DFT results

1. Pd (Fm-3m), +1.2% uniaxial strain along [001]: DFT-LDA volume 14.1 Å³/atom; vs lab value: unstrained Pd (Fm-3m): volume = 14.75 Å³/atom (diffraction)
2. Sr2InTaO6 (I4/m): MACE-MPA-0 (machine-learned potential) volume 13.9 Å³/atom; vs lab value: volume = 13.68 Å³/atom (diffraction)
3. HfGeN2 (P-6m2): PET-OMAD-S (machine-learned potential) volume 12.1 Å³/atom
4. orthorhombic intermetallic SrAl4 (Fmmm): PET-OMAD-S (machine-learned potential) volume 21.7 Å³/atom
5. calcite-type InBO3: DFT (PBEsol) volume 10.5 Å³/atom; vs lab value: volume = 10.36 Å³/atom (296 K, diffraction)
6. delafossite CuInO2: DFT-LDA volume 13.2 Å³/atom; vs lab value: volume = 13.60 Å³/atom (diffraction)
7. zinc-blende CdTe (F-43m): MACE-MPA-0 (machine-learned potential) volume 36.8 Å³/atom; vs lab value: volume = 34.01 Å³/atom (diffraction)
8. 1T-PdTe2, (0001) in-plane biaxial strain of +2.4%: RPBE volume 26.5 Å³/atom; vs lab value: unstrained PdTe2 (P-3m1): volume = 23.90 Å³/atom (113 K, diffraction)
9. cubic HfPtSi (hafnium platinum silicide) (F-43m): AM05+SOC volume 18.2 Å³/atom; vs lab value: HfPtSi (Pnma): volume = 15.91 Å³/atom (diffraction)
10. NiAs-type MgS: DFT (PBE) volume 17.9 Å³/atom; vs lab value: MgS (Fm-3m): volume = 17.61 Å³/atom (diffraction)
11. α′-Ag3In: MACE-MPA-0 (machine-learned potential) volume 19.0 Å³/atom; vs lab value: volume = 17.79 Å³/atom (diffraction)
12. rhombohedral Ca2N (calcium nitride) (R-3m): DFT (PBEsol) volume 23.2 Å³/atom; vs lab value: volume = 24.02 Å³/atom (298 K, diffraction)
13. YCdPb (F-43m): PET-OMAD-S (machine-learned potential) volume 27.9 Å³/atom
14. wurtzite SiGe (P6_3mc), (0001) in-plane biaxial strain of -0.8%: GFN1-xTB (tight binding) volume 22.9 Å³/atom
15. akimotoite (MgSiO3) (R-3): PET-OMAD-S (machine-learned potential) volume 8.8 Å³/atom; vs lab value: volume = 8.75 Å³/atom (diffraction)
16. fcc Ir, uniaxial strain ∥ [001]: +3.6%: GFN1-xTB (tight binding) volume 15.5 Å³/atom; vs lab value: unstrained Ir (Fm-3m): volume = 14.15 Å³/atom (diffraction)